Calculated properties

Within DFT-HSE06, rhombohedral Fe$_3$Ge$_2$ [R$\bar{3}$m] (all spins aligned parallel) is found to have a net moment of 1.5 μB per atom. In experiments on Fe1.5Ge (alloy, Ni2In type, P63/mmc), the saturation moment per atom is 0.84 μB. Within WC, diboron trioxide-I ([0001] axis strained by +3%, remaining dimensions unchanged) is found to have a calculated smallest direct gap of 6.555 eV. Within DFT-PBEsol, cubic RhPb$_2$ [Fm$\bar{3}$m] is found to have a volume of 24 Å³ per atom. In experiments on RhPb2 (I4/mcm), the volume is 21.64 Å³/atom (diffraction). tetragonal Nb$_5$W$_2$ [I4/mmm] was studied in DFT-PBEsol, where its density of states within about 0.2 eV of the Fermi level equals 0.916 states/eV per atom. tetragonal AuAlS$_2$ [P4$_2$/m] was studied in WC (remark: doubtful: it relaxed to a cell whose proportions differ from the given one's by over 8%), where its elastic Debye temperature equals 165.5 K. monoclinic WSn$_3$S$_7$Te [Pm] was studied in r2SCAN+rVV10, where its volume equals 24 Å³ per atom. γ-tellurium(IV) oxide [P2$_1$2$_1$2$_1$] (under uniaxial strain of +1% in the [001] direction) was studied in SG4, where its calculated smallest direct gap equals 3.016 eV. When unstrained TeO2 (alpha-TeO2 (paratellurite), P41212) is measured, the smallest direct gap is 3.79 eV (powder, diffuse reflectance spectroscopy). HfTiO4 [Pm] (on the lattice of HfZrO4) was studied in DFT-PBEsol, where its calculated band gap equals 2.2 eV. Experiment gives HfTiO4 (orthorhombic, Pbcn) an optical gap of 3.42 eV (film, as deposited, indirect allowed transition, XPS Hf:Ti 0.48:0.52, optical absorption).